Formula	Space group	System	Functional	Remark	Highest phonon wavenumber at q = 0 (without LO–TO splitting) [cm⁻¹]	experimental value
Cs2NaInCl6	Fm-3m	+1.6% biaxial strain in the (001) plane, other dimensions held	DFT (PBEsol)	without LO-TO splitting	276	unstrained Cs2NaInCl6 (Fm-3m): highest zone-centre phonon = 294.6 cm⁻¹ (single crystal, Raman spectroscopy)
Al3PAsSb	P3m1	-	DFT (r2SCAN)	without LO-TO splitting	433	-